First-principles data

r2SCAN meta-GGA predicts that Pd4CdSr2Sb3 (space group P-4m2, tetragonal) has a ρ of 7.743 g/cm^3, a mean nearest-neighbour (NN) spacing of 2.823 Å, an a of 4.641 Å, a cell parameter along the c axis of 10.74 Å and a mean distance between the cadmium site and the 4 closest atoms of 2.705 Å.
r2SCAN meta-GGA gives RaBi2O6 (space group P-31m) a bulk modulus K of 75 GPa.
DFT-LDA predicts that Cd3SiO (space group Imma, orthorhombic) (lattice parameters set to Ca3SiO values) has a D(E) averaged from about 0.2 eV below to about 0.2 eV above E_F of 0.211 states/eV per atom.
MS0 predicts that As2WTe3 (space group P-3m1, trigonal) has a theoretical E_g of 0.0 eV.
OFR2 predicts that D022 Al3Ta has an average volume per atom of 16 Å3/atom. As measured, it has a volume of 15.75 Å³/atom (293 K, diffraction).
r2SCAN+rVV10 gives Mg2PbCdO4 (space group Pmm2, orthorhombic) a directional harmonic mean hole mass ⟨1/m_h*⟩⁻¹ of 1.954 m_0 and a median optical excitation energy of 6.041 eV.
LAK gives Sr2Rh2Pt (space group Immm) a D(E) averaged from about 0.2 eV below to about 0.2 eV above E_F of 0.698 states/eV per atom.
r2SCAN meta-GGA gives Au2Ni (space group C2/m, monoclinic) a D(E) averaged from about 0.2 eV below to about 0.2 eV above E_F of 0.568 states/eV per atom, a spin polarization near E_F of -49.04 % and a maximum local spin moment of 0.669 μB.